Formula & Symmetry & Case & Theory & Remark & Calculated band gap [eV] & experimental value \\
\hline
scandium tantalate & #115 & - & GGA-PBEsol & - & 2.49 & - \\
potassium niobate & #221 & - & GGA-PBEsol & - & 1.45 & - \\
NiCoPtAl$_{3}$ & #99 & on the lattice of RhCoPtAl3 & GGA-PBE & - & 0.00 & - \\
VOCl$_{3}$ & #136 & at 1.5 GPa & r2SCAN+D3(BJ) & - & 1.32 & - \\
In3Al2N2P3 & R3m & at 2.5 GPa & GGA-PBE & - & 0.00 & - \\
K2Te & Fm-3m & +4.5% shear strain between [001] and [110] & GW (G0W0@PBE) & - & 3.90 & - \\
indium phosphate & #65 & - & PBEsol0 & - & 3.68 & InPO4 (orthorhombic, Cmcm): band gap = 4.5 eV \\
MnPt & P4/mmm & +3% biaxial strain in the (001) plane, other dimensions held & GGA-PBEsol & - & 0.00 & unstrained MnPt (P4/mmm): band gap = 0 eV (metallic, no gap) \\
Cu$_{2}$GaAlSe$_{4}$ & #82 & +1.5% uniaxial strain along [100] & GGA-PBE & - & 0.52 & unstrained CuAl0.5Ga0.5Se2 (alloy): band gap = 2.21 eV (single crystal, 10 K, from A exciton series, wavelength-modulated reflectivity) \\
W$_{2}$TiVO$_{8}$ & #47 & - & r²SCAN & doubtful & 0.00 & - \\
Cd4SSe2Te & P3m1 & -1% biaxial strain in the (0001) plane & LDA & - & 0.00 & - \\
Cu$_{2}$GaScO$_{4}$ & #164 & +5.4% shear strain between [11-20] and [0001] & GGA-PBE & - & 1.05 & - \\
SrSnTi$_{2}$O$_{6}$ & #123 & at 8 GPa & HSE & - & 2.47 & - \\
ordered Hf$_{0.25}$Ti$_{0.75}$O$_{2}$ & #12 & - & GGA-PBE & - & 2.00 & - \\
Ge$_{2}$BiSb$_{3}$Te$_{8}$ & #8 & +3% uniaxial strain along [010], other dimensions held & GGA-PBE & - & 0.00 & - \\
rutile TiO2 & P42/mnm & +3.6% shear strain between [110] and [001] & WC & - & 1.82 & unstrained TiO2 (rutile, P42/mnm): band gap = 3.0 eV (direct) \\
LaYAl$_{2}$O$_{6}$ & #155 & -3% biaxial strain in the (10-10) plane & HSE & doubtful: the cells may differ in a second way, such as a distortion that only some of them made, so their differences needn't come from the stated change & 5.50 & - \\
cubic perovskite cesium lead bromide & - & -2% biaxial strain in the (111) plane & HSE & - & 2.24 & - \\
InGaAl2As2Sb2 & Fmm2 & - & HSE06@PBE & - & 0.72 & - \\
In$_{6}$WO$_{12}$ & #148 & -1% uniaxial strain along [11-20] & GGA-PBEsol & - & 2.13 & - \\
Mg$_{2}$CdZnS$_{4}$ & #121 & +2.4% biaxial strain in the (001) plane, other dimensions held & HSE06@PBE & - & 3.05 & - \\
cubic lanthanum aluminate & - & -1% uniaxial strain along [110] & GW (G0W0@PBE) & - & 4.65 & unstrained LaAlO3 (perovskite): band gap = 5.6 eV (d-state bandgap) \\
LuYNi$_{4}$Si$_{4}$ & #12 & +0.75% biaxial strain in the (001) plane & GGA-PBE & - & 0.00 & - \\
CdSnBr$_{6}$ & - & nanosheet, on the lattice of ZnSnBr6 & r²SCAN & - & 2.36 & - \\